First-principles data

PBEsol run on pyrite-type CdSe2 finished: formation energy per atom = -0.32 eV/atom
rVV10 run on WMo3O12 (Pm), +2% axial strain in the [100] direction finished: distance from O to its farthest first-shell neighbor = 1.967 angstrom, mean transverse normal strain = -0.601 %
LAK run on CaZrPd4Bi2 (R-3m), biaxial ε_∥ = +1.5%, (0001) plane finished: DOS near E_F (about ±0.2 eV) = 0.203 states/eV per atom
PBEsol run on Mg4GeSnO8 (P2/m) (remark: without LO-TO splitting) finished: highest Γ-point phonon frequency = 694 cm-1
PBE+D3(BJ) run on Se (P3121), +3% equibiaxial strain in (0001), other strain components zero finished: energy difference ΔE with respect to the unstrained lattice = 4.960 meV/atom, average in-plane normal stress (+ tensile, − compressive) = 1.048 GPa
MACE-MPA-0 (machine-learned potential) run on NiCu3 (Pmmm), biaxial ε_∥ = -2.4%, (001) plane finished: V/N = 11.4 Å3/atom
LDA run on SnO (Cmc21), at 6 GPa (remark: doubtful) finished: V/N = 14.8 Å3/atom [experiment: SnO (Cmc21) at ambient pressure: volume = 19.88 Å³/atom (diffraction)]
PBE run on GaNbO2Se2 (Cmmm) (remark: doubtful: it includes the strain energy of another functional's geometry) finished: formation energy per atom = -1.11 eV/atom
MACE-MPA-0 (machine-learned potential) run on Ta6Cr7 (R-3m) finished: V/N = 14.8 Å3/atom
PBEsol+D3(BJ) run on rutile GeO2 finished: V/N = 9.6 Å3/atom [experiment: volume = 9.26 Å³/atom (diffraction)]
PBEsol run on Sb2SeTe2, two-dimensional crystal, uniaxial strain of +1% parallel to the shortest primitive vector (remark: without LO-TO splitting) finished: highest Γ-point phonon frequency = 185 cm-1
PBEsol run on rock-salt InN (Fm-3m), on the lattice of HfN finished: bulk modulus B_0 = 286 GPa [experiment: InN (rock-salt, Fm-3m): bulk modulus = 163 GPa (high-pressure phase, zero-pressure value, energy-dispersive XRD)]